Compound	Symmetry	Case	expt.	Functional	Remark	Result
LaMnRuP2	I-4m2	(100) surface, 10.0 Å film	-	DFT (LDA)	-	magnetic moment 0.2 Bohr magnetons per atom
InAl<sub>3</sub>P<sub>2</sub>As<sub>2</sub> (11-20) surface	R3m, No. 160	10.0 Å thick film	-	DFT (PBEsol)	-	γ<sub>surf</sub> 0.8 J m-2
Ti<sub>2</sub>SnS<sub>6</sub>	P-31m, No. 162	-	-	LAK	doubtful: it includes the strain energy of another functional's geometry	mixing enthalpy with respect to P-3m1 SnS<sub>2</sub> and P-3m1 TiS<sub>2</sub> 59.47 meV atom⁻¹
Ti5Ga2N3	R-3m	Hf substituting for Ti (site 1 of 3), 6.67% Hf	-	DFT (LDA)	-	density of states within about 0.4 eV of the Fermi energy 0.472 states/eV per atom
SrAu<sub>2</sub>Al<sub>2</sub>	-	slab cut parallel to the (100) plane, around 9 Å in thickness, indices relative to the ordered structure's axes	-	DFT (PBEsol)	-	density of states within about 0.2 eV of the Fermi energy 0.590 states/eV per atom
Hf8Sn	I4/mmm	(110) surface, 13.4 Å film	-	DFT (PBEsol)	-	work function Φ 4.2 eV
CaGaBSnO<sub>6</sub>	R3, No. 146	-	-	hybrid DFT (HSE06)	-	formation energy from the elements -2.2 eV atom⁻¹
InGaS3	P61	Nb substituting for In, 1 in 6	undoped InGaS3 (P61): band gap = 2.73 eV (imaging spectroscopic ellipsometry)	hybrid DFT (HSE06)	-	calculated largest gap near E<sub>F</sub> 1.516 eV; calculated gap between the highest occupied and lowest unoccupied levels 1.516 eV; net spin magnetization integrated over the cell 2 μ_B; largest local magnetic moment (spin contribution) 1.276 μ_B
La<sub>3</sub>YSc<sub>2</sub>O<sub>9</sub>	Cm, No. 8	v<sub>Sc</sub><sup>0</sup> center (4-fold site), supercell size: 45 atoms	-	hybrid DFT (HSE06)	-	calculated largest gap near E<sub>F</sub> 2.605 eV; calculated gap between the highest occupied and lowest unoccupied levels 2.465 eV; net spin magnetization integrated over the cell 1 μ_B; largest local magnetic moment (spin contribution) 0.576 μ_B
Ca<sub>2</sub>La<sub>2</sub>Ag<sub>8</sub>Si<sub>7</sub>Ge	I4/mmm, No. 139	small pair separation	-	DFT (PBEsol)	-	density of states within about 0.4 eV of the Fermi energy 0.279 states/eV per atom; defect–defect interaction energy (negative if attractive) -0.020 eV
RhCoAl2	Fm-3m	(110) surface, 16.4 Å film	-	WC	doubtful: it includes the strain energy of another functional's geometry	γ<sub>surf</sub> 2.1 J m-2
Sr3Ta4O12	Im-3	neutral Sr vacancy, 38-atom cell	-	hybrid DFT (HSE06)	-	density of states within about 0.4 eV of the Fermi energy 0.133 states/eV per atom
RuRh4Al5	P4/mmm	(101) surface, 5.8 Å film	-	DFT (PBEsol)	-	work function Φ 4.1 eV
Mg<sub>3</sub>ZnAg<sub>2</sub>F<sub>10</sub>	Cm, No. 8	-	-	DFT (PBEsol)	doubtful	hole effective mass m<sub>h</sub>* harmonically averaged over directions 4.179 mₑ
Hf<sub>3</sub>IrAl<sub>3</sub>Si<sub>2</sub> (10-10) surface	P-62m, No. 189	11.3 Å thick film	-	DFT (PBEsol)	-	work function Φ 3.7 eV
ZnBr2	I-42d	(110) surface, 8.2 Å film	-	SOGGA	-	calculated band gap E<sub>g</sub> 3.2 eV